Computed values

crystal; symmetry; case; functional; remark; result; experiment
CdHg4S5; R3m; -2.4% biaxial strain in the (0001) plane; GGA-PBEsol; -; V/N 24.6 Å^3/atom; -
tantalum niobium nitride Ta5NbN6; Imm2, No. 44; +1.6% biaxial strain in the (001) plane, other dimensions held; PET-OMat-S (machine-learned potential); -; "elastic strain energy 13.35 meV per atom; mean in-plane stress σ∥ (positive = tensile) 11.20 GPa"; -
EuCrAl3 intermetallic; P63/mmc, No. 194; -; PBE+U; -; V/N 19.6 Å^3/atom; -
GaAl2N3; Cm; +1.5% biaxial strain in the (010) plane; HSE06@PBE; -; theoretical band gap 4.48 eV; GaAl2N3 (alloy, P63mc): band gap = 4.87 eV (film, optical transmittance and reflectance)
AgAl3 intermetallic; P4/mmm, No. 123; -3% biaxial strain in the (001) plane; EAM (force field); without LO-TO splitting; highest phonon wavenumber at q = 0 (without LO–TO splitting) 284 cm-1; -
scandium gallium oxide ScGa3O6; R3, No. 146; -; GFN1-xTB (tight binding); -; elastic constant C44 34.36 GPa; -
Mn2Fe2PdNi11 intermetallic; Amm2, No. 38; -; GGA-PBEsol; -; maximum first-shell bond length around iron 2.551 Å; -
LaPb3; Pm-3m; on the lattice of LaSn3; PET-OMat-S (machine-learned potential); -; "longitudinal sound velocity vl (polycrystalline) 3.171 km s⁻¹; transverse sound velocity vt of the polycrystalline aggregate 1.668 km s⁻¹; ΘD (elastic) 183.0 K"; -
ordered W0.25Mo0.75; Cmmm, No. 65; -4.5% uniaxial strain along [010]; GGA-PBEsol; -; V/N 15.2 Å^3/atom; -
Ti2InC MAX phase; -; -0.75% biaxial strain in the (11-20) plane; PET-OMAD-S (machine-learned potential); -; "elastic strain energy 1.502 meV per atom; mean in-plane stress σ∥ (positive = tensile) -2.208 GPa"; -
indium gallium phosphide In2GaP3; P3m1, No. 156; -; PBE+D4; -; theoretical band gap 0.39 eV; -
titanium ruthenium oxide TiRuO3; R3c, No. 161; -; GGA-PBE; doubtful: it includes the strain energy of another functional's geometry; formation energy from the elements -1.96 eV atom⁻¹; -